Computed values

TlFe3O6 (P2/c)
functional: r2SCAN
net moment: 0.0 μB per atom

AgCrS2 (R3m), ferromagnetic (0001) planes stacked antiferromagnetically
functional: PBE
net moment: 0.0 μB per atom

B2 TiCo (Pm-3m)
functional: SCAN
net moment: 0.4 μB per atom

Li5Mn2Fe5O12 (C2)
functional: r2SCAN
net moment: 0.1 μB per atom

Co3Cd4 (C2/m)
functional: PBE
net moment: 0.5 μB per atom

SrMn3Ni6P5 (P63/mmc)
functional: PBE
net moment: 0.0 μB per atom

CrI2 (P21), +4.5% biaxial strain in the (010) plane
functional: r²SCAN+D3(BJ)
net moment: 0.0 μB per atom

MnPS3 (C2/m)
functional: LDA
remark: not the ground state
net moment: 1.0 μB per atom

KFeBO3 (P212121)
functional: PBE+U
net moment: 0.0 μB per atom

CoZnTe2 (P-4m2), ε_biax = +3% in the (001) plane
functional: BLYP
net moment: 0.0 μB per atom

FeNi2 (Cmmm)
functional: LDA
net moment: 1.3 μB per atom
expt.: FeNi2 (alloy, Fm-3m): saturation moment per atom = 1.444 μB (2 K, SQUID)

Sc2CuS3Se (P-6m2)
functional: LDA
net moment: 0.0 μB per atom

NbMoO5 (Amm2)
functional: PBE
net moment: 0.1 μB per atom

CrMnS2 (P4/mmm)
functional: LDA
net moment: 1.7 μB per atom

IrCo2Ni (P-6m2)
functional: PBEsol
net moment: 1.1 μB per atom

MoTe2 (Pa-3)
functional: AM05
net moment: 0.7 μB per atom

AuFeSe2 (Amm2)
functional: HSE06
net moment: 0.8 μB per atom

westerveldite (FeAs), ε_biax = -2.4% in the (010) plane
functional: WC
net moment: 0.0 μB per atom

BaLa2CoO5 (P4/mbm)
functional: r2SCAN
net moment: 0.0 μB per atom

PbFeO3 (Pm-3m)
functional: PBE
net moment: 0.7 μB per atom

Cr3AuGe6 (C2/m)
functional: PBE
net moment: 0.0 μB per atom

Sr2CrHfO6 (Fm-3m)
functional: r2SCAN
net moment: 0.2 μB per atom

Ti3Cr2N5 (C2/m), ε_biax = -0.8% in the (010) plane
functional: rVV10
net moment: 0.4 μB per atom

K2CuF4 (C2/m)
functional: optB88-vdW
net moment: 0.1 μB per atom